DFT results

Experiment gives unstrained CdGeAs2 (chalcopyrite, I-42d) a band gap of 0.55 eV. HSE06 gives chalcopyrite CdGeAs$_2$ (under biaxial strain of -3.6% in the (100) plane, other dimensions fixed) a calculated VBM–CBM gap of 0.89 eV. HSE06 gives In$_3$Ga$_3$P$_2$As$_4$ (P3m1) ((11-20) biaxial strain, ε = +0.8%) a calculated VBM–CBM gap of 0.72 eV. HSE06 predicts that YBiO$_4$ (I4$_1$/amd) has a calculated VBM–CBM gap of 2.49 eV. rVV10+SOC predicts that PuOs2Ge2 (I4/mmm) has a calculated VBM–CBM gap of 0.00 eV. r2SCAN predicts that W3MoGe2Si6 (Pm) (+2% uniaxial strain along [010]) has a calculated VBM–CBM gap of 0.00 eV. PBEsol gives Sn2GeN (P63/mmc) a calculated VBM–CBM gap of 0.00 eV. HSEsol gives Ni$_5$In$_3$ (Cmmm) ((010) biaxial strain, ε = -1.6%) a calculated VBM–CBM gap of 0.00 eV. HSE06 predicts that Sr$_3$Y$_4$O$_9$ (R3) has a calculated VBM–CBM gap of 5.23 eV. r2SCAN gives InAlPBi (P3m1) (in the InAlPSb lattice) a calculated VBM–CBM gap of 0.00 eV. MS0 gives ordered Sr$_2$AsCl$_{0.5}$Br$_{0.5}$ (P-1) (P = 6 GPa) a calculated VBM–CBM gap of 0.58 eV. r2SCAN gives NbRuCo$_2$ (Amm2) a calculated VBM–CBM gap of 0.00 eV. DD-r2SCANH gives ordered Mg$_{0.25}$Zn$_{0.75}$Se (P-43m) a calculated VBM–CBM gap of 3.06 eV. HSE06 gives Mg$_2$ZnAs$_2$ (Ibam) (+1.5% uniaxial strain parallel to [001]) a calculated VBM–CBM gap of 0.17 eV. r2SCAN gives Fe$_3$Co$_3$Pt$_2$ (Fmmm) ((010) biaxial strain, ε = -0.75%) (remark: doubtful: it relaxed to a cell whose proportions differ from the given one's by over 8%) a calculated VBM–CBM gap of 0.00 eV. HSE06 predicts that MgAlInHfO6 (R3) has a calculated VBM–CBM gap of 5.43 eV. In experiments on unstrained Bi2Se2Te (alloy, R-3m), the band gap is 0.25 eV (ARPES at 10-80 K). HSEsol gives tetradymite-type Bi$_2$Se$_2$Te (+1.2% uniaxial strain parallel to [0001]) a calculated VBM–CBM gap of 1.34 eV. PBEsol predicts that Fe$_6$AlGe (P-6m2) (ferromagnetic configuration) has a calculated VBM–CBM gap of 0.00 eV. HSE06 predicts that δ-WN (P-6m2) (+4.5% uniaxial strain along [0001], other dimensions held) has a calculated VBM–CBM gap of 0.00 eV. HSE06 gives Pt$_4$Pd$_4$Ga (I4/mmm) (in the Pt$_4$Ni$_4$Ga lattice) a calculated VBM–CBM gap of 0.00 eV. Experimentally, Nb2O5 (Pbam) at ambient pressure has a band gap of 3.35 eV (powder, diffuse reflectance). HSE06+D3 predicts that Nb$_2$O$_5$ (P-1) (P = 8 GPa) has a calculated VBM–CBM gap of 3.69 eV. HSE06 predicts that Sb2InSe4Cl (C2/m) has a calculated VBM–CBM gap of 1.62 eV. PBEsol gives K2AgAuSe2 (C2/m) (on the lattice of K2AgAuS2) a calculated VBM–CBM gap of 1.75 eV. r2SCAN gives HfSeTe (I2$_1$2$_1$2$_1$) a calculated VBM–CBM gap of 1.50 eV. HSE12 gives BaMn$_2$Si$_2$ (I4/mmm) (remark: doubtful: it relaxed to a cell whose proportions differ from the given one's by over 8%) a calculated VBM–CBM gap of 0.00 eV.